Li₂Si₂O₅ (lithium disilicate) (space group Ccc2) by HSE06 => calculated least direct gap 7.24 eV
AgHgVO4 (space group C2) by HSE06 => calculated least direct gap 3.23 eV, calculated band gap with spin-orbit coupling 2.76 eV
SnS (space group Pnma) by HSE06 => calculated least direct gap 1.17 eV [lab value: smallest direct gap = 1.3 eV (alpha-SnS, orthorhombic Pnma, single crystal, 300 K, spectroscopic ellipsometry)]
Ba₂HgO₃ (barium mercury oxide) (space group R-3m) by HSE06 => calculated least direct gap 3.56 eV, calculated band gap with spin-orbit coupling 3.48 eV, density 6.39 g/cm³, energy above competing phases 10 meV/atom